First-principles data

compound & space group & theory & mean atomic volume [Å³ per atom] & experiment \\
\hline
La$_{2}$Zn$_{3}$Ga$_{6}$ & #189 & r2SCAN & 20 & - \\
TlAgHg$_{2}$As$_{2}$Se$_{6}$ & #121 & r2SCAN+rVV10 & 27 & - \\
Sr$_{18}$PdTi$_{6}$Ge$_{2}$O$_{36}$ & #69 & r2SCAN & 13 & - \\
ordered Ga$_{0.5}$Al$_{0.5}$P & #160 & r2SCAN & 20 & - \\
gallium nitride (GaN) & #156 & HSE06 & 12 & GaN (P63mc): volume 11.52 Å³/atom (diffraction) \\
ordered Bi$_{2}$Se$_{1.5}$S$_{1.5}$ & #26 & r2SCAN+rVV10 & 27 & - \\
MgCuAs & #129 & r2SCAN & 16 & volume 16.31 Å³/atom (diffraction) \\
strontium gallate (SrGa$_{2}$O$_{4}$) & #14 & HSE06 & 14 & volume 14.42 Å³/atom (diffraction) \\
Fe5Te4 & P4mm & r2SCAN & 23 & - \\
GeSb$_{4}$Te$_{4}$ & #164 & r2SCAN+D4 & 31 & - \\
copper diphosphide (CuP$_{2}$) & #14 & r2SCAN & 16 & volume 16.14 Å³/atom (diffraction) \\
KMoO3 & Pm-3m & r2SCAN+rVV10 & 12 & - \\